Simulation summary

Ag2CaSnS4 in I-42m / r²SCAN / E_f: -0.83 eV atom⁻¹
ScGaCO in R-3m / MS0 (remark: doubtful: it includes the strain energy of another functional's geometry) / E_f: -1.48 eV atom⁻¹
Cr4IrRh3 in I4/mmm, tetragonal / PET-OMat-S (machine-learned potential) / E_f: -0.09 eV atom⁻¹
HfNi3 in Pm-3m / SCAN / E_f: -0.52 eV atom⁻¹; vs experiment: HfNi3 (P63/mmc): formation enthalpy = -200 kJ/mol
PtCd5 in P-62m, hexagonal / GGA-PBEsol / E_f: -0.13 eV atom⁻¹
NaMgCuSe2 in P2/c, monoclinic / MS-B86bl / E_f: -0.84 eV atom⁻¹
RhIn2 in Fm-3m / OFR2 / E_f: -0.36 eV atom⁻¹
Sc4Ag4AlIn3 in Imm2, orthorhombic / DFT-LDA (remark: doubtful: it includes the strain energy of another functional's geometry) / E_f: -0.41 eV atom⁻¹
AuZn2Al in I-4m2, tetragonal / HSE / E_f: -0.11 eV atom⁻¹
GeSb4STe6 in P-3m1, trigonal / DFT-LDA / E_f: -0.15 eV atom⁻¹
TiPdAs in P-62m, hexagonal / WC (remark: doubtful: it includes the strain energy of another functional's geometry) / E_f: -0.75 eV atom⁻¹
VIr2Zn in P4/mmm, tetragonal / DFT-LDA (remark: doubtful: it includes the strain energy of another functional's geometry) / E_f: -0.37 eV atom⁻¹
InSnSb in P63mc, hexagonal / HSE / E_f: 0.01 eV atom⁻¹
SrRh2B2 in Fddd, orthorhombic / LAK (remark: doubtful: it includes the strain energy of another functional's geometry) / E_f: -0.58 eV atom⁻¹
La4AsTe3 in Cmmm / GGA-PBEsol / E_f: -1.62 eV atom⁻¹
LiZrRhPb in F-43m / PET-MAD-S 1.6 (machine-learned potential) / E_f: -0.54 eV atom⁻¹